Simulation summary

| Formula | Symmetry | System | Method | Remark | Result | experiment |
|---|---|---|---|---|---|---|
| orthorhombic HfGeSi2O8 | Pmm2 | H_{i} (q = 0), 24-atom supercell | GGA-PBEsol | - | calculated widest gap in the density of states around EF 2.770 eV; calculated HOMO-LUMO gap 0.000 eV | - |
| Al8Se7S | Cm | - | HSE | - | calculated widest gap in the density of states around EF 1.892 eV; calculated HOMO-LUMO gap 1.892 eV | - |
| zinc-blende AlP | F-43m | Hg_{Al}, substituted fraction x = 1/27 | HSE | - | calculated widest gap in the density of states around EF 1.698 eV; calculated HOMO-LUMO gap 0.113 eV; largest local spin magnetic moment μ_spin 0.076 μB | undoped AlP (zincblende, F-43m): band gap 2.45 eV (298 K, indirect) |
| orthorhombic SnHfGe2O8 | Cmm2 | - | PW91 | - | calculated widest gap in the density of states around EF 1.682 eV; calculated HOMO-LUMO gap 1.682 eV | - |
| Al6Te2SSe3 | - | Sb_{Se} (site 2 of 2) in a sheet, substituted fraction x = 1/9 | HSEsol | - | calculated widest gap in the density of states around EF 1.282 eV; calculated HOMO-LUMO gap 1.045 eV; net spin magnetisation per cell 1 μB; largest local spin magnetic moment μ_spin 0.293 μB | - |
| rhombohedral ZnMnTe2 | R3m | - | HSEsol | not the ground state; doubtful: the step to a band edge, which was taken from another method's bands, may not hold here | calculated widest gap in the density of states around EF 1.267 eV; calculated HOMO-LUMO gap 1.267 eV | ZnMnTe2 (alloy, F-43m): optical gap 2.0 eV (UV-vis-NIR absorption edge) |
| rhombohedral Be2RbBO3F2 | R32 | V_{B} (q = 0), 36-atom supercell | GGA-PBE | - | calculated widest gap in the density of states around EF 4.577 eV; calculated HOMO-LUMO gap 0.000 eV | undoped Be2RbBO3F2 (R32): optical gap 7.75 eV (UV absorption edge) |
| orthorhombic ordered Sn0.25Ge0.125Si0.625 | Cmm2 | - | r²SCAN | - | calculated widest gap in the density of states around EF 0.395 eV; calculated HOMO-LUMO gap 0.395 eV | - |
| orthorhombic SrBr2 | Pnma | Sr_{i} (q = 0), 24-atom supercell | PBE+D3(BJ) | - | calculated widest gap in the density of states around EF 3.038 eV; calculated HOMO-LUMO gap 0.613 eV | - |
| orthorhombic NbTaK2O6 | Amm2 | V_{O} (q = 0) (site 4 of 5), 30-atom supercell | WC | - | calculated widest gap in the density of states around EF 1.908 eV; calculated HOMO-LUMO gap 0.000 eV | undoped KTa0.5Nb0.5O3 (alloy): band gap 3.6 eV |
| pyrite-type GeO2 | - | V_{Ge} (q = 0), 24-atom supercell | GGA-PBE | - | calculated widest gap in the density of states around EF 0.955 eV; calculated HOMO-LUMO gap 0.000 eV | undoped GeO2 (rutile, P42/mnm): band gap 4.68 eV (10 K, optical absorption) |
| TiS3 | - | V_{S} (q = 0) (3-fold site) in a sheet, 32-atom supercell | HSE | - | calculated widest gap in the density of states around EF 1.270 eV; calculated HOMO-LUMO gap 1.270 eV | - |
| Ge3Si | P-1 | neutral Si-on-Ge antisite (site 1 of 3), 32-atom cell | HSE06@PBE | - | calculated widest gap in the density of states around EF 1.020 eV; calculated HOMO-LUMO gap 1.020 eV | - |
| CdZnTe2 | R3m | neutral Cd-on-Te antisite (next to 3 Cd and 1 Zn), 28-atom cell | r²SCAN | - | calculated widest gap in the density of states around EF 1.217 eV; calculated HOMO-LUMO gap 0.164 eV | - |
| layered NbLiO2 | - | - | HSE03 | - | calculated widest gap in the density of states around EF 2.217 eV; calculated HOMO-LUMO gap 2.217 eV | - |
| triclinic NbTaO5 | P1 | - | PBE0 | - | calculated widest gap in the density of states around EF 4.878 eV; calculated HOMO-LUMO gap 4.878 eV | - |
| AgCu3Cl2Br2 | Pm | - | GFN1-xTB (tight binding) | - | calculated widest gap in the density of states around EF 1.831 eV; calculated HOMO-LUMO gap 1.831 eV | - |
| triclinic ZrHf2Si3N8 | P1 | Si_{Hf} (q = 0) (site 1 of 2), 28-atom supercell | r²SCAN | - | calculated widest gap in the density of states around EF 2.788 eV; calculated HOMO-LUMO gap 2.788 eV | - |
| orthorhombic CaSr3HF7 | Amm2 | Ca_{i} (q = 0), 24-atom supercell | HSE06@PBE | - | calculated widest gap in the density of states around EF 5.152 eV; calculated HOMO-LUMO gap 1.135 eV | - |
| MoTe2 | - | Se_{Te} in a sheet, substituted fraction x = 1/24 | GGA-PBEsol | - | calculated widest gap in the density of states around EF 1.209 eV; calculated HOMO-LUMO gap 1.209 eV | - |
| rhombohedral BiLi3S3 | R3c | - | HSEsol | - | calculated widest gap in the density of states around EF 3.358 eV; calculated HOMO-LUMO gap 3.358 eV | - |
| gamma-Ta2Ba4O9 | P6_3/m | - | r²SCAN | - | calculated widest gap in the density of states around EF 4.613 eV; calculated HOMO-LUMO gap 4.613 eV | - |
| 2H ε-GaSe | - | - | PBE+D3(BJ) | - | calculated widest gap in the density of states around EF 0.760 eV; calculated HOMO-LUMO gap 0.760 eV | band gap 2.0 eV (300 K) |
| InGaAl2P4 | P-4m2 | Bi substituting for P (next to 2 Al and 2 Ga), 25% Bi | PBE0@PBE | - | calculated widest gap in the density of states around EF 1.420 eV; calculated HOMO-LUMO gap 1.420 eV | - |